Simulation summary

1. 6H-barium titanium oxide, under uniaxial strain of +2% in the [1-100] direction, other dimensions fixed: PBE (remark: without LO-TO splitting) highest zone-center phonon 719 cm-1 [expt.: unstrained BaTiO3 (P4mm): highest zone-centre phonon = 519 cm⁻¹ (polycrystal, Raman)]
2. hafnium(IV) silicate (HfSiO4) (I41md), at a pressure of 15 GPa: LDA theoretical band gap 3.24 eV [expt.: HfSiO4 (amorphous) at ambient pressure: band gap = 6.0 eV]
3. Sr4AlSbO8 (C2/m): PBE hole mass (harmonic mean over directions) 2.684 m_e, shear modulus (Hill average) 68.83 GPa, Young's modulus (Hill average) 171.4 GPa
4. SnSSe, ultrathin sheet, uniaxial strain of -1.2% parallel to the shortest primitive vector: r2SCAN hole mass (harmonic mean over directions) 0.391 m_e, energy relative to the unstrained cell 1.347 meV/atom, uniaxial stress, positive in tension -0.867 N/m
5. Nb3Ru3SnGeSi2 (Pm): PET-OMat-S (machine-learned potential) (remark: without LO-TO splitting) highest zone-center phonon 433 cm-1
6. Ge3SiO8 (C2/m), under uniaxial strain of -2.4% in the [100] direction: rigid-ion Morse (force field) energy relative to the unstrained cell 5.823 meV/atom, uniaxial stress, positive in tension -8.520 GPa
7. cuprite dicopper oxide: PBE volume 13.3 Å³/atom [expt.: volume = 12.97 Å³/atom (diffraction)]
8. BaSrO2 (R-3m): MACE-MPA-0 (machine-learned potential) volume 19.6 Å³/atom
9. ScYN2 (C2/m): vdW-DF (remark: doubtful: it includes the strain energy of another functional's geometry) formation energy -2.05 eV/atom
10. GeScSbTe4 (R3m), (0001) in-plane biaxial strain of -1.6%: rev-vdW-DF2 volume 29.5 Å³/atom
11. Si2GeSn (Pmm2): PBE formation energy 0.11 eV/atom
12. Mg3Zn4O7 (R3m), R3m configuration, 29% heteroatomic pairs: rigid-ion Morse (force field) lowest optical phonon at the zone centre (negative if imaginary) 41.75 cm⁻¹
13. Mo4SSe7 (Pm), (001) in-plane biaxial strain of +1.5%: rev-vdW-DF2 electron effective mass 0.74 m_e
14. Ga8TeSe7 (P3m1): PBE+D3(BJ) theoretical smallest direct gap 0.565 eV
15. MgZn3O4 (Cm), (001) in-plane biaxial strain of +1.5%: rigid-ion Morse (force field) energy relative to the unstrained cell 2.591 meV/atom, mean in-plane stress, positive in tension 2.335 GPa
16. In2SbCl (R-3m): PBE volume 31.0 Å³/atom